Calculated properties

Li2CaMgBr6 in R3 by SevenNet-l3i5 (machine-learned potential) -> C44 11.52 GPa, Poisson's ratio (Voigt–Reuss–Hill average) 0.303, polycrystalline longitudinal sound velocity 3.393 km/s, vt (polycrystal) 1.804 km/s, θD from elastic constants 200.3 K
wurtzite-stannite Cu2HgGeS4 by WC (remark: doubtful: it includes the strain energy of another functional's geometry) -> E_f -0.40 eV per atom
TiSnS2Se2 in Cm, uniaxial [010] strain of -1.6% by r2SCAN+D3(BJ) -> volume per atom 22.8 Å³/atom
S in Pnnm, -3% biaxial strain in the (001) plane by r2SCAN+D3(BJ) (remark: doubtful: the result may have an error that comes from the set-up or the analysis) -> electron effective mass 0.76 m₀
K2NiF4-type dicalcium germanate, biaxial ε∥ = -0.75%, (001) plane by r2SCAN meta-GGA -> directional harmonic mean hole mass ⟨1/mh*⟩⁻¹ 1.282 m₀, energy difference ΔE with respect to the unstrained lattice 1.364 meV per atom, mean in-plane normal stress in the tension-positive convention -2.117 GPa
Sn2Ge3Se5 in Immm, biaxial ε∥ = -3%, (001) plane by vdW-DF2 -> energy difference ΔE with respect to the unstrained lattice 15.17 meV per atom, mean in-plane normal stress in the tension-positive convention -2.981 GPa
TaTi2O6 in P312 by TPSS -> computed VBM–CBM gap 0.00 eV
WRh2 in I4/mmm by AM05 -> volume per atom 14.1 Å³/atom
Li2ZnBr2I2 in P1, +1% uniaxial strain along [010] by SG4 -> electron effective mass 0.38 m₀
Sc3NiGa2Al3 in P-62m by r2SCAN meta-GGA -> volume per atom 17.0 Å³/atom
Pd3Co2AgIn2 in R3m by HSE06 hybrid DFT (remark: doubtful) -> volume per atom 16.3 Å³/atom
Pb2HfZrO6 in Fm-3m by rSCAN (remark: doubtful) -> directional harmonic mean hole mass ⟨1/mh*⟩⁻¹ 0.772 m₀
copper(II) aluminate (CuAl2O4) in Fd-3m by DFT (PBEsol) -> N(E) within ~0.4 eV of EF 0.486 states/eV per atom, spin polarization P close to the Fermi level -69.21 %, maximum spin magnetic moment on a single atom 0.635 μB
Ti3Ni3PtSb4 in Cm by HSE06 hybrid DFT -> computed VBM–CBM gap 0.67 eV
MgGeTl2In2O8 in Cm by r2SCAN meta-GGA -> E_f -1.55 eV per atom
Mg5PdIn2 in I4/mmm, biaxial ε∥ = +0.5%, (001) plane by optB88-vdW (remark: doubtful) -> N(E) within ~0.2 eV of EF 0.328 states/eV per atom
FePt2 in I4_1/amd, in the ferromagnetic phase by HSE12s -> maximum spin magnetic moment on a single atom 3.643 μB
NbZr2Te3SSe2 in Cm by rVV10 -> bulk modulus B 33 GPa
CrPt7 in Fm-3m by PET-OMat-S (machine-learned potential) (remark: without LO-TO splitting) -> top zone-centre optical mode 192 cm-1
Hf2V2SSe7 in P3m1 by SOGGA (remark: doubtful: it includes the strain energy of another functional's geometry) -> E_f -0.88 eV per atom
Co7Al in Fm-3m, +0.8% biaxial strain in the (001) plane by EAM (force field) -> energy difference ΔE with respect to the unstrained lattice 0.501 meV per atom, mean in-plane normal stress in the tension-positive convention 0.829 GPa
MnAl4 in I4/m by PET-OMat-S (machine-learned potential) -> volume per atom 14.5 Å³/atom
Y2Co4Si3P in P4mm, spins alternating (100) planes by DFT (PBEsol) -> magnetic moment per atom 0.00 μB per atom
NaAg2LaP2 in P-3m1 by vdW-DF2 -> directional harmonic mean hole mass ⟨1/mh*⟩⁻¹ 0.161 m₀
TiNi4S4 in I-42m by MS1 -> E_f -0.44 eV per atom
Ta3Fe2Au in P4/mmm by HSE06 hybrid DFT (remark: doubtful: a missing or small moment may come from starting with too little spin, or none) -> volume per atom 15.1 Å³/atom
Sc2MnFeIr2Al2 in P-4m2 by r2SCAN+rVV10 (remark: doubtful) -> E_f -0.66 eV per atom
Y3Sc3P2As3Sb in Cm by HSE12s -> computed VBM–CBM gap 0.00 eV
AlFeO3 in R-3c by rSCAN -> magnetic moment per atom 1.00 μB per atom [measured: AlFeO3 (orthorhombic, Pna21): saturation moment per atom 0.08 μB (powder, approximate, spontaneous magnetization per Fe)]
silicon(IV) selenide (SiSe2) in P-3m1 by rev-vdW-DF2 -> volume per atom 21.8 Å³/atom [measured: SiSe2 (Ibam): volume 28.25 Å³/atom (diffraction)]
monoclinic indium digermanate, biaxial ε∥ = -2.4%, (100) plane by HSE06 hybrid DFT -> lattice parameter a 6.813 Å, unit cell dimension b 8.634 Å, cell parameter along the c axis 4.831 Å, density 5.809 g/cm³, strain component in the direction normal to (100) 2.332 % [measured: In2Ge2O7 (C2/m): a = 6.647, b = 8.773, c = 4.918 Å (300 K, X-ray diffraction, on the paper's own axes)]
CdZn4O5 in I4/mmm, biaxial ε∥ = -1%, (001) plane by DFT (PBEsol) -> volume per atom 10.5 Å³/atom